Simulation summary

Calculations on LiTcPt<sub>2</sub> (space group P-6m2, #187) with DFT (r2SCAN) yield a shear modulus of 73 GPa and a Young's modulus of 190 GPa.

Calculations on hexagonal ReB<sub>2</sub> with DFT (r2SCAN) yield a shear modulus of 291.2 GPa and a Young's modulus of 686 GPa. As measured, it has a shear modulus of 273 GPa (hexagonal ReB2 type, 295 K, resonant ultrasound spectroscopy) and a Young's modulus of 661 GPa (hexagonal ReB2 type, 295 K, resonant ultrasound spectroscopy).

Calculations on α-NaOH (space group Cmcm) with DFT-PBE yield a shear modulus of 14.4 GPa and a Young's modulus of 35 GPa.

With DFT-PBE, we obtain for BaMg<sub>2</sub>Pt (space group Cmcm, #63) a shear modulus of 20 GPa and a Young's modulus of 51 GPa.

With DFT-PBE, we obtain for Gd2Pt17 (space group R-3m) a shear modulus of 77 GPa and a Young's modulus of 205 GPa.

Calculations on HfNiAl (space group P-62m, #189) with DFT-PBE yield a shear modulus of 74.8 GPa and a Young's modulus of 192 GPa.

With DFT (r2SCAN), we obtain for YRu<sub>2</sub>Si<sub>2</sub> (space group I4/mmm, #139) a shear modulus of 88 GPa and a Young's modulus of 223 GPa.

Calculations on CePt<sub>2</sub>Si<sub>2</sub> (space group P4/nmm, #129) with DFT (r2SCAN) yield a shear modulus of 55.4 GPa and a Young's modulus of 148 GPa.

With DFT (r2SCAN), we obtain for La<sub>2</sub>Pt<sub>2</sub>O<sub>5</sub> (space group P4<sub>2</sub>/m, #84) a shear modulus of 58 GPa and a Young's modulus of 155 GPa.

With DFT (r2SCAN), we obtain for Li<sub>2</sub>BaPb (space group Pmmn, #59) a shear modulus of 14.9 GPa and a Young's modulus of 37 GPa.

With DFT (r2SCAN), we obtain for ScIr<sub>3</sub> (space group P4/mmm, #123) a shear modulus of 142 GPa and a Young's modulus of 361 GPa.

With DFT (r2SCAN), we obtain for NbVW<sub>2</sub> (space group Immm, #71) a shear modulus of 71 GPa and a Young's modulus of 194 GPa.

Calculations on LiBePO<sub>4</sub> (space group I-4, #82) with DFT (r2SCAN) yield a shear modulus of 54.4 GPa and a Young's modulus of 133 GPa.

Calculations on ordered Na<sub>0.5</sub>Li<sub>0.5</sub>TaO<sub>3</sub> (space group R3, #146) (spin-restricted) with DFT (r2SCAN) yield a shear modulus of 42 GPa and a Young's modulus of 109 GPa.

Calculations on TaVW4Al2 (space group P-4m2) with DFT (r2SCAN) yield a shear modulus of 130 GPa and a Young's modulus of 329 GPa.

Calculations on Cr2Be3Ga (space group R-3m) (no spin) with DFT (r2SCAN) yield a shear modulus of 155 GPa and a Young's modulus of 363 GPa.